At the WC level, a 2D sheet of germanium monosulfide (in-plane strain: -1.2%, biaxial) shows a theoretical band gap of 1.10 eV.
According to rev-vdW-DF2, iron nickel boride (FeNiB2) (Pmn21) ((001) in-plane biaxial strain of +2%) (remark: doubtful) has a density of states within about 0.2 eV of the Fermi level of 0.280 states/eV per atom.
According to GFN1-xTB (tight binding), 3R-niobium diselenide has a density of states within about 0.2 eV of the Fermi level of 1.485 states/eV per atom and a mean Fermi velocity of 1.232 10⁵ m/s.
According to PET-OMat-S (machine-learned potential), titanium nickel silicide (Ti7NiSi8) (Pm) has a volume of 14.6 Å³ per atom.
According to DFT-PBE, scandium indium nitride (Sc6InN7) (R-3m) (+2.25% uniaxial strain parallel to [11-20]) has an energy relative to the unstrained cell of 6.092 meV/atom and a uniaxial stress, positive in tension of 7.442 GPa.
At the DFT-PBEsol level, aluminum nitride (+3.6% (0001) biaxial strain, out-of-plane dimension fixed) (remark: without LO-TO splitting) shows a top optical phonon of 669 cm⁻¹. When AlN (F-43m) is measured, the highest zone-centre phonon is 646 cm⁻¹ (film, infrared spectroscopic ellipsometry).
At the DFT-PBEsol level, hafnium molybdenum iron antimonide (HfMoFe2Sb2) (R3m) ((0001) in-plane biaxial strain of +0.5%) shows a volume of 17.2 Å³ per atom.
At the DFT-PBE level, cadmium mercury zinc sulfide (CdHg2ZnS4) (Cm) (applied [010]–[100] shear of +4.5%) shows a mean distance to the nearest neighbour of 2.467 Å, a shortest distance from S to its first shell of neighbours of 2.358 Å and a longest distance from S to its first shell of neighbours of 2.617 Å.